First-principles data

## Zn4Ga4Ti4Sn5SiO30 (Amm2)
r2SCANh results
calculated lowest direct bandgap: 3.84 eV
density: 5.36 g/cm³

## MoO3 (P213)
HSE06 results
calculated lowest direct bandgap: 4.12 eV
experiment: MoO3 (orthorhombic alpha-MoO3, Pnma): smallest direct gap = 3.2 eV (nanostructure, diffuse reflectance spectroscopy)

## YAuO2 (R-3m)
HSE06 results
calculated lowest direct bandgap: 3.61 eV

## Sr2Ca2Ge2S3 (R-3m)
HSE06 results
calculated lowest direct bandgap: 0.93 eV
bandgap calculated with spin–orbit coupling (SOC): 0.86 eV

## BaCa(O2)2 (P-1), NM calculation
PBE0 results
calculated lowest direct bandgap: 5.73 eV
density: 4.49 g/cm³

## CaWO4 (I41/a)
HSE06 results
calculated lowest direct bandgap: 5.69 eV
bandgap calculated with spin–orbit coupling (SOC): 5.65 eV

## Li7BiSe2 (C2/m)
HSE06 results
calculated lowest direct bandgap: 2.13 eV
bandgap calculated with spin–orbit coupling (SOC): 1.37 eV

## B3As2O6F3 (R-3c)
HSE06 results
calculated lowest direct bandgap: 6.59 eV
bandgap calculated with spin–orbit coupling (SOC): 6.57 eV
density: 2.36 g/cm³
energy above the convex hull of competing phases: 41 meV/atom